- stannite-type Cu2HgGeTe4: HSE06 theoretical E_g^dir 0.42 eV, theoretical band gap with SOC 0.18 eV, density ρ 6.56 g/cc, energy relative to competing phases -13 meV atom⁻¹; vs lab value: density = 6.743 g/cm³ (tetragonal, calculated from X-ray cell)
- AgZn2AlS4 (I-42m, tetragonal): HSE06 theoretical E_g^dir 3.14 eV
- NaSi (sodium monosilicide) (C2/c, monoclinic): HSE06 theoretical E_g^dir 1.77 eV
- alpha-BaSn(PO4)2: HSE06 theoretical E_g^dir 6.16 eV; vs lab value: optical gap = 3.65 eV (UV absorption edge, UV-Vis absorption)
- Ba3AlP3 (Cmce, orthorhombic): HSE06 theoretical E_g^dir 1.36 eV, theoretical band gap with SOC 1.31 eV
- ilmenite-type CuVO3 (R-3, rhombohedral): HSE06 theoretical E_g^dir 1.84 eV, density ρ 5.29 g/cc, energy relative to competing phases 123 meV atom⁻¹
- CaCuN (P4/mmm, tetragonal): HSE06 theoretical E_g^dir 1.13 eV
- MgHgSe2 (I-42d, tetragonal): r²SCANh theoretical E_g^dir 1.73 eV, theoretical band gap with SOC 1.63 eV, density ρ 5.75 g/cc, energy relative to competing phases 12 meV atom⁻¹
- RbKSbF5 (Cmcm, orthorhombic): HSEsol theoretical E_g^dir 6.03 eV, theoretical band gap with SOC 6.00 eV, density ρ 3.95 g/cc, energy relative to competing phases -2 meV atom⁻¹
- Ag3SbS4 (Pmn21, orthorhombic): HSE06 theoretical E_g^dir 1.19 eV
- Bi3AsS3 (P21/m, monoclinic): HSE06 theoretical E_g^dir 0.70 eV
- SrAl12O19 (strontium dodecaaluminate) (P63/mmc, hexagonal): HSE06 theoretical E_g^dir 6.57 eV, theoretical band gap with SOC 6.57 eV; vs lab value: band gap = 7.6 eV (magnetoplumbite, approximate)
- CaSiO3 (R-3m): HSE06 theoretical E_g^dir 7.22 eV, density ρ 3.89 g/cc, energy relative to competing phases 261 meV atom⁻¹; vs lab value: CaSiO3 (wollastonite, P-1): density = 2.8 g/cm³ (specific gravity of mineral)
- Li2SnS3 (C2/c, monoclinic): HSE06 theoretical E_g^dir 2.37 eV; vs lab value: band gap = 2.38 eV
- Sb2AsSe2 (C2/m, monoclinic): HSE06 theoretical E_g^dir 0.56 eV
- Zn5Se4S (R3m, rhombohedral): HSE06 theoretical E_g^dir 2.46 eV, theoretical band gap with SOC 2.32 eV; vs lab value: ZnS0.2Se0.8 (P63mc): band gap = 2.84 eV (nanostructure, UV-vis absorption edge)
- ZrSnF6 (P2/c, monoclinic): HSE06 theoretical E_g^dir 5.03 eV
- HfVO4 (Cmmm, orthorhombic): HSE06 theoretical E_g^dir 2.87 eV
- Y3GaO6 (R-3, rhombohedral): HSE06 theoretical E_g^dir 6.09 eV; vs lab value: Y3GaO6 (Cmc21): band gap = 5.49 eV (powder, UV-visible absorption)
- wurtzstannite copper cadmium germanium sulfide: r²SCANh theoretical E_g^dir 1.55 eV, density ρ 4.62 g/cc, energy relative to competing phases -16 meV atom⁻¹; vs lab value: band gap = 2.05 eV (orthorhombic wurtzite-like, quoted from earlier experiment), density = 4.6067 g/cm³ (orthorhombic, X-ray density)
- ZnRh2O4 (Fd-3m): HSE06 theoretical E_g^dir 2.92 eV, theoretical band gap with SOC 2.94 eV; vs lab value: band gap = 2.1 eV (normal spinel, approximate; ligand-field gap), band gap = 2.1 eV (normal spinel, approximate value, ligand-field gap)
- K3Ta(O2)4 (potassium tetraperoxotantalate(V)) (I-42m, tetragonal): HSE06 theoretical E_g^dir 5.55 eV, theoretical band gap with SOC 5.40 eV, density ρ 3.78 g/cc, energy relative to competing phases 117 meV atom⁻¹
- Li2Si2O5 (LS2) (Ccc2, orthorhombic): HSE06 theoretical E_g^dir 7.24 eV
- delafossite CuRhO2 (R-3m): r²SCAN+U+rVV10 theoretical E_g^dir 1.44 eV